Simulation summary

tetragonal PtCo2W in #139, P = 5 GPa by PET-OMat-S (machine-learned potential) -> average volume per atom 12.8 Å³/atom
hexagonal Sb2Te by r2SCAN+D3(BJ) -> average volume per atom 31.7 Å³/atom
cubic GaTi3C in #221, -1.5% (001) biaxial strain by r2SCAN-L -> average volume per atom 13.9 Å³/atom
orthorhombic SnPb3S4 in #65, P = 1.5 GPa by GGA-PBEsol -> average volume per atom 24.6 Å³/atom
tetragonal Cu6NiNb2Ti in #99 by AM05 -> average volume per atom 13.0 Å³/atom
full-Heusler AlCo2Mn, +0.8% (110) biaxial strain by GGA-PBEsol -> average volume per atom 11.2 Å³/atom
monoclinic CuCaO2 in #11, P = 6 GPa by GGA-PBEsol -> average volume per atom 11.5 Å³/atom
orthorhombic GaPt2Sc in #63 by HSE -> average volume per atom 16.5 Å³/atom
hexagonal SnTa4C2As in #187 by DFT-LDA -> average volume per atom 14.4 Å³/atom
tetragonal Al3Cu2Ir2 in #107 by HSE -> average volume per atom 13.2 Å³/atom
triclinic C22H12Te4 in #2 by DFT-LDA -> average volume per atom 11.9 Å³/atom
ZnInGaSnN4 in Aem2, Cm order with 100% unlike pairs by r²SCAN -> average volume per atom 13.5 Å³/atom
monoclinic Al6Ga2N6AsP in #8, [100] axis strained uniaxially by +2% by r²SCAN -> average volume per atom 13.1 Å³/atom
CsPbI3 in Cmcm, -0.8% biaxial strain in the (001) plane by WC -> average volume per atom 43.6 Å³/atom; vs measured: unstrained CsPbI3 (Pnma): volume = 44.39 Å³/atom (293 K, diffraction)
Na2LiTiCl6 in P-3m1 by GGA-PBEsol -> average volume per atom 24.4 Å³/atom
YNi2Ge2 in I4/mmm by PET-OMat-S (machine-learned potential) -> average volume per atom 16.2 Å³/atom